1. KPt2P2 [I4/mmm]: PET-MAD-S 1.6 (machine-learned potential) C$_{44}$ 9.49 GPa, Poisson's ratio (Voigt–Reuss–Hill average) 0.317, longitudinal sound velocity v$_{l}$ (polycrystalline) 2.738 km/s, transverse sound velocity v$_{t}$ of the polycrystalline aggregate 1.417 km/s, Debye temperature from elastic constants 169.3 K
2. MgZnSe$_{2}$ [No. 115], at 4 GPa: SOGGA average volume per atom 23 A^3/atom
3. PtAg$_{2}$Cu [No. 65]: PBEsol (remark: without LO-TO splitting) highest phonon wavenumber at q = 0 (without LO–TO splitting) 232 cm^-1
4. BaNbSbO$_{6}$ [No. 8]: r2SCAN (remark: doubtful) electron band mass 3.42 m₀
5. hexagonal FeGe, +3% biaxial strain in the (10-10) plane: LDA magnetization M 0.9 μB per atom; vs lab value: unstrained FeGe (B20, P213): saturation moment per atom = 0.5 μB (bulk, field-saturated helimagnet)
6. Sn3SSe5 [R3], +1.2% shear strain between [1-100] and [11-20]: GW (G₀W₀@HSE06) calculated bandgap 1.6 eV; vs lab value: unstrained Sn3SSe5 (alloy, P-3m1): optical gap = 1.41 eV (300 K, piezoreflectance)
7. CaZnGa$_{3}$ [No. 119]: BEEF-vdW (remark: without LO-TO splitting) highest phonon wavenumber at q = 0 (without LO–TO splitting) 224 cm^-1
8. YZrZn$_{2}$ [No. 38]: PBEsol formation energy from the elements -0.2 eV per atom
9. VRu$_{2}$ [No. 71]: r2SCAN mean density of states in a window of roughly ±0.2 eV centred on E$_{F}$ 1.293 states/eV per atom, average v$_{F}$ 3.489 10⁵ m/s
10. Sr$_{2}$CAs$_{2}$ClBr [No. 8]: HSE06 unit-cell parameter a 8.938 Å, b 5.453 Å, c-axis lattice parameter 8.958 Å, density 3.590 g/cm3, mean nearest-neighbor separation 2.441 Å, lattice parameter β (conventional cell) 106.5 °
11. NbWS$_{4}$ [No. 38]: HSE06+D3(BJ) (remark: doubtful) C$_{33}$ 87.52 GPa, C$_{44}$ 28.28 GPa, Poisson's ratio (Voigt–Reuss–Hill average) 0.205
12. MgRh$_{2}$In [No. 123]: WC mean density of states in a window of roughly ±0.2 eV centred on E$_{F}$ 0.356 states/eV per atom, average v$_{F}$ 6.319 10⁵ m/s
13. FeWF$_{6}$ [No. 225]: PET-OMat-S (machine-learned potential) Hill shear modulus 21.26 GPa, polycrystalline Young's modulus (Hill) 58.17 GPa, C$_{11}$ 143.9 GPa, C$_{12}$ 38.34 GPa, C$_{44}$ 10.32 GPa, Poisson's ratio (Voigt–Reuss–Hill average) 0.368
14. BaSrAuP [No. 216]: PBEsol C$_{44}$ 20.40 GPa, Poisson's ratio (Voigt–Reuss–Hill average) 0.270, longitudinal sound velocity v$_{l}$ (polycrystalline) 3.435 km/s, transverse sound velocity v$_{t}$ of the polycrystalline aggregate 1.927 km/s, Debye temperature from elastic constants 212.0 K
15. ZrGaSe [No. 129]: SevenNet-0 (machine-learned potential) formation energy from the elements -1.0 eV per atom
16. rhombohedral Bi2Te3 [R-3m]: LDA frequency of the lowest Γ-point optical mode (negative values denote imaginary frequencies) 42.71 cm^-1
17. CsKSn$_{2}$O$_{3}$ [No. 5]: PBEsol directional harmonic mean hole mass ⟨1/m$_{h}$*⟩⁻¹ 0.275 m₀, Hill shear modulus 12.85 GPa, polycrystalline Young's modulus (Hill) 32.18 GPa, Poisson's ratio (Voigt–Reuss–Hill average) 0.252, longitudinal sound velocity v$_{l}$ (polycrystalline) 2.887 km/s
18. Tl$_{2}$SrSnTe$_{4}$ [No. 121]: r2SCAN (remark: without LO-TO splitting) highest phonon wavenumber at q = 0 (without LO–TO splitting) 175 cm^-1
19. Sn2GePb7 [R3m]: WC (remark: doubtful: it includes the strain energy of another functional's geometry) formation energy from the elements 0.3 eV per atom
20. NaCl-type CsI: PBEsol (remark: without LO-TO splitting) highest phonon wavenumber at q = 0 (without LO–TO splitting) 61 cm^-1; vs lab value: CsI (Pm-3m): highest zone-centre phonon = 63.7 cm⁻¹ (give or take 1.7)
21. BaSr$_{2}$Ca$_{2}$O$_{5}$ [No. 12]: PBEsol electron band mass 0.53 m₀
22. cinnabar-type HgSe [P3221]: sX-LDA calculated E$_{g}$ (direct) 1.398 eV; vs lab value: HgSe (F-43m): band gap = 0.0 eV (zero-gap material)
23. orthorhombic LaScO$_{3}$, +1.2% uniaxial strain along [010]: LDA calculated bandgap 4.0 eV; vs lab value: unstrained LaScO3 (Pnma): band gap = 6.0 eV (onset of optical conductivity)
24. MnSi2 [P4/mmm]: PBEsol mean density of states in a window of roughly ±0.2 eV centred on E$_{F}$ 0.772 states/eV per atom, average v$_{F}$ 2.478 10⁵ m/s, DOS spin polarization near E$_{F}$ -33.55 %, Hill shear modulus 102.5 GPa, polycrystalline Young's modulus (Hill) 260.0 GPa, C$_{11}$ 261.6 GPa